Calculated properties

Formula & Space group & System & Functional & Remark & Highest zone-center phonon frequency [cm-1] & observed \\
\hline
HfSn3Zr4N2 & Fmmm & - & DFT-PBEsol & without LO-TO splitting & 568 & - \\
trigonal RuCu$_2$ & P$\bar{3}$m1, #164 & - & DFT-r2SCAN & without LO-TO splitting & 241 & - \\
In2CdF4 & I4/mmm & +2.4% biaxial strain in the (001) plane & DFT (LDA) & without LO-TO splitting & 370 & - \\
hexagonal Sc$_3$Co & P6$_3$/mmc, #194 & on the lattice of Sc3Sn & DFT-r2SCAN & doubtful: the cells may be in different spin or electronic states, so their differences needn't come from the stated change; without LO-TO splitting & 395 & - \\
tetragonal Fr$_5$CuO$_2$Se & P4/mmm, #123 & on the lattice of Fr5CuO2Po & DFT-r2SCAN & without LO-TO splitting & 592 & - \\
rhombohedral Sc$_2$In$_2$S & R$\bar{3}$m, #166 & - & DFT-PBEsol & without LO-TO splitting & 373 & - \\
tetragonal NaAlSiSe$_4$ & I$\bar{4}$, #82 & on the lattice of AgAlSiSe4 & DFT-r2SCAN & without LO-TO splitting & 435 & - \\
Sn4SSeTe2 & R-3m & at 3 GPa & DFT-r2SCAN & without LO-TO splitting & 201 & - \\
cubic NiCu$_3$ & Pm$\bar{3}$m, #221 & on the lattice of NiPt3 & DFT-r2SCAN & without LO-TO splitting & 123 & - \\
monoclinic Cu$_2$CdSnSTe$_3$ & Cm, #8 & at 1.5 GPa & DFT-PBEsol & without LO-TO splitting & 300 & - \\
hexagonal CsZnAs & P6$_3$/mmc, #194 & - & PET-OMAD-S (machine-learned potential) & without LO-TO splitting & 235 & - \\
wolframite InTaO$_4$ & - & +2.25% shear strain between [100] and [010] & DFT-PBEsol & without LO-TO splitting & 802 & unstrained InTaO4 (P2/c): highest zone-centre phonon 829 cm⁻¹ (powder, Raman scattering) \\